According to DFT (PBEsol), MgPb<sub>2</sub>S<sub>3</sub>SnTe [P-1, No. 2] has a V/N of 25.2 Å3/atom. At the DFT (PBEsol) level, MgScPd4Sn2 [R-3m] shows a V/N of 16.8 Å3/atom. According to MACE-MPA-0 (machine-learned potential), Mo2WPt6Cu2Ni [Amm2] has a V/N of 14.7 Å3/atom. At the PET-OMat-S (machine-learned potential) level, BiF<sub>8</sub>FeSb [Cm, No. 8] shows a V/N of 15.3 Å3/atom. According to DFT (PBEsol), BiPd<sub>3</sub> [Pmma, No. 51] has a V/N of 16.9 Å3/atom. According to HSE06 hybrid DFT, Al<sub>4</sub>Ba<sub>2</sub>Ga<sub>3</sub>Si [P-4m2, No. 115] has a V/N of 22.5 Å3/atom. At the DFT (PBEsol) level, BiCs<sub>4</sub>O<sub>5</sub>Sb [Cm, No. 8] shows a V/N of 27.1 Å3/atom. At the DFT (PBEsol) level, ordered Zn<sub>2</sub>MgIn<sub>0.5</sub>Ga<sub>0.5</sub> [P-1, No. 2] (remark: doubtful: it relaxed to a cell whose proportions differ from the given one's by over 8%) shows a V/N of 17.6 Å3/atom. At the HSE06 hybrid DFT level, CaF<sub>2</sub> (calcium fluoride) [Fm-3m, No. 225] shows a V/N of 13.7 Å3/atom. As measured, it has a volume of 13.59 Å³/atom (diffraction). At the PBEsol+U level, ilmenite-type zinc metatitanate shows a V/N of 10.2 Å3/atom. According to r2SCAN meta-GGA, Ga2In2As3Sb [Cmm2] has a V/N of 27.1 Å3/atom. At the MACE-MPA-0 (machine-learned potential) level, ordered Ba<sub>2</sub>HgAs<sub>1.5</sub>P<sub>0.5</sub> [Cm, No. 8] shows a V/N of 33.0 Å3/atom.